Simulation summary

We ran PBEsol on Ti3Pd (space group #221) and found that its bulk modulus K is 144 GPa. We ran PBE on YVSi3 (space group P63/mmc) and found that its a-axis lattice constant is 5.982 Å and its c is 5.453 Å. We ran PBE on yttrium oxytelluride (Y2O2Te) (space group #139) and found that its density is 5.777 g/cm3, its avg. NN distance r_NN is 2.489 Å, its a-axis lattice constant is 3.937 Å, its c is 12.51 Å and its Y-site bond length averaged over the 4 nearest neighbours is 2.248 Å. When Hf2ZrSiO8 (space group #65) (with the lattice vectors of Hf2ZrTiO8) is calculated with PBEsol, the CBM effective mass is 0.90 m₀. When Mg2GaIn3O8 (space group #166) is calculated with MACE-MPA-0 (machine-learned potential), the average volume per atom is 12.6 Å3/atom. We ran r2SCAN on Sn4C3Ge (space group #115) and found that its bulk modulus K is 104 GPa. When LuGdO3 (space group #156) is calculated with MACE-MPA-0 (machine-learned potential), the bulk modulus K is 152 GPa. When barium disulfide (BaS2) (space group #15) (sheared by +4.5% between the [100] and [010] axes) is calculated with HSE06, the computed minimum direct energy gap is 2.566 eV. When a freestanding sheet of InCr3O4Cl4 (under an in-plane biaxial strain of +0.75%) is calculated with PET-OMat-S (machine-learned potential), the ΔE vs. the undeformed cell is 1.152 meV atom⁻¹ and the mean normal membrane stress (tension positive) is 1.090 N/m. We ran WC on Ba2CoS2Br2 (space group #139) (ferromagnetically ordered) and found that its computed band-gap energy is 0.00 eV. In experiments on unstrained NiFe (P4/mmm), the volume is 11.49 Å³/atom (diffraction). We ran PBE on NiFe (space group Cm) (-1% biaxial strain in the (001) plane) and found that its average volume per atom is 11.2 Å3/atom. We ran PBEsol on CaSrPb2O6 (space group P4/mmm) and found that its ΔH_f is -1.62 eV per atom. When unstrained GeS (Pnma) is measured, the band gap is 1.7 eV (approximate value). When germanium monosulfide (GeS) (space group #160) (under uniaxial strain of -2% in the [0001] direction) is calculated with PBEsol0 (remark: doubtful: the step to a band edge, which was taken from another method's bands, may not hold here), the computed band-gap energy is 0.58 eV. When WRuAl3 (space group #107) is calculated with PET-OMat-S (machine-learned potential), the average volume per atom is 14.6 Å3/atom. When CdMg2Se3 (space group #164) is calculated with PBE, the density is 5.038 g/cm3, the avg. NN distance r_NN is 2.780 Å, the a-axis lattice constant is 3.953 Å, the c is 9.690 Å and the Cd-site bond length averaged over the 6 nearest neighbours is 2.852 Å. We ran PBE+D4 on InAl3Sb2As2 (space group Amm2) and found that its ΔH_f is -0.19 eV per atom. In experiments on Si (Fd-3m), the bulk modulus is 97.9 GPa (298 K, adiabatic, Voigt-Reuss-Hill average). When lonsdaleite silicon is calculated with r2SCAN, the bulk modulus K is 97 GPa. When Ni4AuCuSn2 (space group #166) (+4.5% (0001) biaxial strain) is calculated with PBEsol, the average volume per atom is 14.4 Å3/atom. When BaMg2P2 (space group #164) (+0.75% (0001) biaxial strain) is calculated with optB88-vdW, the average volume per atom is 25.5 Å3/atom. We ran PBE on fluorite zirconia (remark: doubtful: it includes the strain energy of another functional's geometry) and found that its total-energy difference E − E_P21/c is 70.04 meV atom⁻¹. Measurements on ScN (Fm-3m) find a volume of 11.46 Å³/atom (diffraction). We ran LAK on rock-salt scandium nitride and found that its average volume per atom is 11.6 Å3/atom. When CSi3 (space group #156) (at 1.5 GPa) is calculated with r2SCAN, the density is 2.593 g/cm3, the avg. NN distance r_NN is 2.058 Å and the C-site bond length averaged over the 4 nearest neighbours is 2.036 Å. When WV2ReS8 (space group #187) is calculated with PBE+D3(BJ), the ΔH_f is -0.85 eV per atom. We ran PBEsol on CaAg2GeO4 (space group #121) (under uniaxial strain of +1.6% in the [100] direction) and found that its c is 9.771 Å, its density is 5.412 g/cm3, its avg. NN distance r_NN is 1.965 Å, its shortest Ge–X distance (X in the first shell) is 1.772 Å, its longest Ge bond length in the first coordination shell is 1.772 Å and its mean ε_trans is -0.732 %. We ran revPBE on YSeH (space group #187) (+0.5% (0001) biaxial strain) and found that its CBM effective mass is 0.28 m₀. In experiments on unstrained CaTiO3 (orthorhombic perovskite, Pnma), the smallest direct gap is 3.5 eV (Gamma-Gamma, approximate). We ran GW (G₀W₀@PBE) on calcium titanate (CaTiO3) (space group #221) (with the lattice vectors of SrTiO3) and found that its computed minimum direct energy gap is 3.773 eV. We ran PBEsol on Ta2NS (space group #38) (under uniaxial strain of -1.2% in the [010] direction) and found that its average volume per atom is 13.7 Å3/atom. When WMo3S8 (space group Pmm2) (+3% biaxial strain in the (010) plane) is calculated with PBE0@PBE, the computed band-gap energy is 1.59 eV. We ran PET-OMat-S (machine-learned potential) on MnFe2Ni3 (space group #123) and found that its elastic stiffness constant C44 is 117.7 GPa. We ran PBEsol on perovskite-type LuRh3B and found that its density of states within about 0.2 eV of the Fermi energy is 0.669 states/eV per atom. When V7Os6C8 (space group #175) is calculated with PBE, the average volume per atom is 10.3 Å3/atom. In experiments on unstrained Cu2CdSnSe4 (I-42m), the volume is 24.26 Å³/atom (diffraction). When stannite Cu2CdSnSe4 (space group I-42m) (+1% biaxial strain in the (001) plane) is calculated with r2SCAN, the average volume per atom is 24.7 Å3/atom.